Hf2Ru6C in Fm-3m, cubic was studied in DFT-PBEsol, where its density of states within about 0.4 eV of the Fermi level equals 1.031 states/eV per atom.
Within DFT-PBEsol, Mn4PSb2As in Pm, monoclinic is found to have a density of states within about 0.4 eV of the Fermi level of 0.648 states/eV per atom, a spin polarisation near the Fermi level of -34.77 %, a largest spin moment on one atom of 2.059 μB and an energy of mixing from Mn4PAs3 and Mn4PSb3 in the Pm structure of 48.67 meV/atom.
Within DFT-r2SCAN, a neutral Pd vacancy (site 2 of 4) in MgHf2Pd9 in P4/mmm (24-atom cell) is found to have a density of states within about 0.4 eV of the Fermi level of 0.428 states/eV per atom.
Within optB88-vdW, CaFe4Al8 in C2/m, monoclinic is found to have a density of states within about 0.4 eV of the Fermi level of 0.627 states/eV per atom, a spin polarisation near the Fermi level of -22.50 % and a largest spin moment on one atom of 1.338 μB. Measurements on CaFe4Al8 (I4/mmm) find an ordered moment of 0.714 μB (for Fe, 4 K, neutron powder diffraction).